Volume, by material and method

### RbPSe3 (P3121)
| source | value | notes |
|---|---|---|
| HSEsol | 30.14 Å³/atom | calculated |
| r²SCAN+rVV10 | 29.74 Å³/atom | calculated |
| lab | 29.22 Å³/atom | 100 K, diffraction |

### C8H20NiO8 (P-1)
| source | value | notes |
|---|---|---|
| r²SCAN+rVV10 | 7.75 Å³/atom | calculated |
| lab | 8.35 Å³/atom | 293 K, diffraction |

### BaAg2 (Imma)
| source | value | notes |
|---|---|---|
| LDA | 25.42 Å³/atom | calculated |
| r2SCAN | 28.45 Å³/atom | calculated |
| PBEsol | 26.72 Å³/atom | calculated |
| lab | 27.99 Å³/atom | 293 K, diffraction |
| lab | 28.16 Å³/atom | diffraction |

### C6H4Cl2N2O (C2/c)
| source | value | notes |
|---|---|---|
| r²SCAN+rVV10 | 11.44 Å³/atom | calculated |
| lab | 12.30 Å³/atom | 298 K, diffraction |